DFT results

cotunnite-type CdF2 was studied in optB88-vdW, where its atomic volume equals 12.4 Å³/atom. In the lab, CdF2 (Fm-3m) shows a volume of 13.03 Å³/atom (diffraction).

Within HSE06@PBE, SnSi5C6 (R3, no. 146) (+1.6% biaxial strain parallel to (0001), zero out-of-plane strain) (remark: doubtful: the k-points may have missed a band edge, or a crossing of bands) is found to have a calculated band gap of 3.41 eV.

GaAlN2 (P3m1) (-1.6% biaxial strain in the (0001) plane) was studied in PET-OMAD-S (machine-learned potential), where its energy relative to the unstrained structure equals 7.652 meV atom⁻¹ and its average of the two in-plane principal stresses (tension taken as positive) equals -7.167 GPa.

Within LDA, MgSnO2 (P4mm) (at 2 GPa) is found to have an atomic volume of 15.5 Å³/atom.

RbFeCl3 (P63/mmc) was studied in HSEsol, where its magnetic moment equals 0.80 μ_B/atom.

Within GFN1-xTB (tight binding), rhombohedral graphite (C) (R-3m) (started as C2/m) is found to have a G_Hill of 110.1 GPa, a Hill Young's modulus EH of 274.4 GPa, a ΔE vs. the cubic diamond phase of 212.2 meV atom⁻¹ and a ν_VRH of 0.246. Experiment gives C (Fd-3m) a shear modulus of 534 GPa. Experiment gives C (diamond, Fd-3m) a Young's modulus of 1200 GPa (natural diamond) and a Poisson's ratio of 0.07 (298 K).

K2SbNbO6 (Fm-3m) was studied in PBE, where its electron effective mass equals 0.34 m₀.

GeSb4Se4 (P-3m1, no. 164) was studied in PBEsol, where its calculated band gap equals 0.00 eV.

Within PBEsol, MnCdTe2 (R3m) (at 1 GPa) (remark: not the ground state) is found to have a maximum local spin moment of 4.243 μB.

Within PBE, Ni (Fm-3m, no. 225) is found to have a near-Fermi-level density of states (DOS, window half-width ≈ 0.2 eV) of 1.684 states/eV per atom, a Fermi velocity averaged over the Fermi surface of 2.782 10⁵ m/s, a degree of spin polarisation around EF of -79.32 %, a G_Hill of 92.77 GPa, a Hill Young's modulus EH of 240.2 GPa and an elastic constant C11 of 270.8 GPa. Experiment gives it a shear modulus of 80 GPa, a Young's modulus of 207 GPa and a C11 of 248.1 GPa (single crystal, 300 K).

Mn2GaAl2Si (P4mm, no. 99) was studied in PET-OMat-S (machine-learned potential), where its bulk modulus K equals 121 GPa.

Within PBE+D3(BJ), WMo2TaTe8 (Pm) (on the lattice of WMo2VTe8) is found to have an average nearest-neighbor distance of 2.733 Å and a Ta-site bond length averaged over the 8 nearest neighbours of 2.807 Å.

Within PBEsol, InAlO3 (Cm) is found to have a density ρ of 5.674 g/cm³, an average nearest-neighbor distance of 1.898 Å, a cell parameter a of 12.04 Å, a lattice parameter b of 3.137 Å, a lattice parameter c of 5.915 Å and a β (conventional cell) of 96.01 degrees.

Ta4W4SiCN4 (C222, no. 21) was studied in WC, where its near-Fermi-level density of states (DOS, window half-width ≈ 0.4 eV) equals 0.448 states/eV per atom.

GaAlNP (P3m1, no. 156) was studied in PBE, where its enthalpy of formation equals -0.43 eV per atom.

RuNi (R-3m, no. 166) ((0001) in-plane biaxial strain of +0.8%) was studied in SCAN, where its near-Fermi-level density of states (DOS, window half-width ≈ 0.2 eV) equals 1.074 states/eV per atom and its Fermi velocity averaged over the Fermi surface equals 4.434 10⁵ m/s.